formula; space group; system; functional; remark; volume [Å³/atom]; lab value
rhombohedral As1 Mo3 P2; R32; -; GGA-PBEsol; -; 14.7; -
tetragonal As1 Cs1 Mg4 P2; P4/mmm; -; LAK; -; 26.0; -
rhombohedral Cu1 Te2 Y1; R3m; -; r²SCAN; -; 33.6; -
Heusler TiNi2Ga; -; -; GGA-PBEsol; -; 12.3; volume = 12.71 Å³/atom (diffraction)
tetragonal Ga1 P1 Se4; P-42c; -; rVV10; -; 28.4; -
fluorite-type tin dioxide; Fm-3m; -; PBEsol+D3(BJ); -; 10.7; SnO2 (P42/mnm): volume = 11.92 Å³/atom (diffraction)
C49 zirconium disilicide; -; +1.5% uniaxial strain along [100]; MS-B86bl; -; 16.8; unstrained ZrSi2 (Cmcm): volume = 16.71 Å³/atom (diffraction)
rhombohedral Nb1 Ta2 W4; R-3m; -; PET-MAD-S 1.6 (machine-learned potential); -; 16.8; -
orthorhombic C1 N2 Nb2 Ti2; Imm2; -; HSE03; -; 11.5; -
monoclinic Cu2 Ge1 Hg1 S1 Se1 Te2; Cm; +2.4% uniaxial strain along [001]; r²SCAN+SOC; -; 25.2; -
tetragonal calcium oxide; P42/mnm; -; r²SCAN+SOC; -; 18.3; CaO (Fm-3m): volume = 13.95 Å³/atom (298 K, diffraction)
wolframite nickel tungstate; -; -; vdW-DF2; not the ground state; 11.5; volume = 10.65 Å³/atom (diffraction)
monoclinic Ag1 Se4 Sr2 Y1; P2/m; at 4 GPa; PET-OMAD-S (machine-learned potential); -; 24.6; -
orthorhombic C4 Ti1 V3; Pmm2; -; GFN1-xTB (tight binding); -; 10.9; -
trigonal C3 Hf1 Si2; P3m1; -; HSE; -; 12.1; -
Heusler Co2MnGa; Fm-3m; +3% uniaxial strain along [111]; PET-OMat-S (machine-learned potential); -; 11.7; -